{"formula": "tetragonal ordered Hf0.8Ti0.2N", "sg": "I4/mmm", "xc": "DFT-r2SCAN", "mean atomic volume [A^3/atom]": 11.2}
{"formula": "monoclinic WHfO5", "sg": "Pm", "xc": "SevenNet-0 (machine-learned potential)", "mean atomic volume [A^3/atom]": 14.3}
{"formula": "monoclinic Ge5Si6C5", "sg": "Cm", "case": "external pressure of 12 GPa", "xc": "GFN1-xTB (tight binding)", "mean atomic volume [A^3/atom]": 14.0}
{"formula": "trigonal SnVSr2S6", "sg": "P-3m1", "case": "external pressure of 1.5 GPa", "xc": "PET-OMat-S (machine-learned potential)", "mean atomic volume [A^3/atom]": 23.1}
{"formula": "hexagonal ordered W0.5Mo0.5Se2", "sg": "P-6m2", "xc": "GFN1-xTB (tight binding)", "mean atomic volume [A^3/atom]": 19.3}
{"formula": "rhombohedral FeNi", "sg": "R-3m", "case": "-2% strain applied along the [11-20] axis", "xc": "MACE-MPA-0 (machine-learned potential)", "mean atomic volume [A^3/atom]": 11.3, "experiment": "unstrained FeNi (P4/mmm): volume 11.49 Å³/atom (diffraction)"}
{"formula": "orthorhombic B2AlN3", "sg": "Imm2", "xc": "DFT-PBEsol", "mean atomic volume [A^3/atom]": 7.2}
{"formula": "WMoO6", "sg": "P4mm", "xc": "PBE+U", "mean atomic volume [A^3/atom]": 14.4}
{"formula": "orthorhombic Zr2LaNaO6", "sg": "Pmma", "case": "+2.4% isotropic strain within the (010) plane", "xc": "DFT-r2SCAN", "mean atomic volume [A^3/atom]": 13.9}
{"formula": "orthorhombic ScTaO4 (scandium orthotantalate)", "sg": "Cmc21", "xc": "SevenNet-l3i5 (machine-learned potential)", "mean atomic volume [A^3/atom]": 13.1}
{"formula": "trigonal InBPAs", "sg": "P3m1", "case": "+1.6% isotropic strain within the (10-10) plane", "xc": "DFT-PBEsol", "mean atomic volume [A^3/atom]": 19.5}
{"formula": "tetragonal Sn4PbSe5", "sg": "I4/mmm", "case": "-1.6% isotropic strain within the (001) plane", "xc": "LAK", "mean atomic volume [A^3/atom]": 29.6}
{"formula": "layered lithium nickel dioxide", "xc": "DFT-PBE", "mean atomic volume [A^3/atom]": 8.6}
{"formula": "monoclinic ordered PbS0.5Te0.25Se0.25", "sg": "Pm", "xc": "rVV10", "mean atomic volume [A^3/atom]": 30.7}
{"formula": "hexagonal Al2CuIr", "sg": "P63mc", "case": "+1.2% strain applied along the [1-100] axis", "xc": "DFT-PBEsol", "mean atomic volume [A^3/atom]": 14.5}
{"formula": "Mo2Zr Laves phase", "case": "-0.8% isotropic strain within the (001) plane", "xc": "DFT-r2SCAN", "mean atomic volume [A^3/atom]": 18.1, "experiment": "unstrained Mo2Zr (Fd-3m): volume 18.20 Å³/atom (diffraction)"}
{"formula": "triclinic ordered Sn0.5Si0.5C4", "sg": "P1", "case": "ordered, space group P1, 60% unlike pairs", "xc": "GFN1-xTB (tight binding)", "mean atomic volume [A^3/atom]": 7.9}
{"formula": "cubic In4CN3", "sg": "Pm-3m", "xc": "SCAN", "mean atomic volume [A^3/atom]": 12.9}
{"formula": "orthorhombic ordered In0.5Ga0.5As0.25P0.75", "sg": "Imm2", "case": "external pressure of 0.5 GPa", "xc": "DFT-r2SCAN", "mean atomic volume [A^3/atom]": 20.7}
{"formula": "rock-salt scandium(III) nitride", "sg": "Fm-3m", "xc": "BLYP", "mean atomic volume [A^3/atom]": 11.8, "experiment": "volume 10.94 Å³/atom (diffraction)"}
{"formula": "α-SnO", "sg": "P4/nmm", "case": "started as P4/nmm", "xc": "vdW-DF", "mean atomic volume [A^3/atom]": 21.2, "experiment": "volume 18.13 Å³/atom (296 K, diffraction)"}
{"formula": "tetragonal Al2LuLaO6", "sg": "I-42m", "xc": "DFT-PBEsol", "mean atomic volume [A^3/atom]": 10.3}
{"formula": "orthorhombic ZnAuSc", "sg": "Cmcm", "xc": "r²SCAN+rVV10", "mean atomic volume [A^3/atom]": 17.7}
{"formula": "cubic Sr4SiIBr3", "sg": "P-43m", "xc": "DFT (LDA)", "mean atomic volume [A^3/atom]": 39.9}
{"formula": "cubic BiK3O3", "sg": "P213", "xc": "PET-OMAD-S+D3(BJ) (machine-learned potential)", "mean atomic volume [A^3/atom]": 19.0}
{"formula": "cubic potassium tetrahydridoborate", "sg": "F-43m", "case": "+1% strain applied along the [110] axis", "xc": "DFT-PBE", "mean atomic volume [A^3/atom]": 12.6, "experiment": "unstrained KBH4 (P42/nmc): volume 12.01 Å³/atom (diffraction)"}
{"formula": "tetragonal Li3InH8N4", "sg": "I-4", "xc": "PET-MAD-S 1.6 (machine-learned potential)", "mean atomic volume [A^3/atom]": 10.8}
{"formula": "L12 TaRh3", "sg": "Pm-3m", "xc": "vdW-DF-cx", "mean atomic volume [A^3/atom]": 14.4, "experiment": "volume 14.38 Å³/atom (diffraction)"}
{"formula": "CaPb3S2Se2", "sg": "R-3m", "xc": "DFT-PBE", "mean atomic volume [A^3/atom]": 27.9}
{"formula": "rhombohedral ordered In0.5Ga0.5As0.5Sb0.5", "sg": "R3m", "xc": "optB88-vdW", "mean atomic volume [A^3/atom]": 30.6}
{"formula": "monoclinic ordered Ge0.5Si0.5O2", "sg": "C2/m", "case": "external pressure of 3 GPa", "xc": "rigid-ion Morse (force field)", "mean atomic volume [A^3/atom]": 8.8}
{"formula": "trigonal AlCuCaSb2", "sg": "P3m1", "case": "+1.5% isotropic strain within the (0001) plane", "xc": "SevenNet-0 (machine-learned potential)", "mean atomic volume [A^3/atom]": 26.6}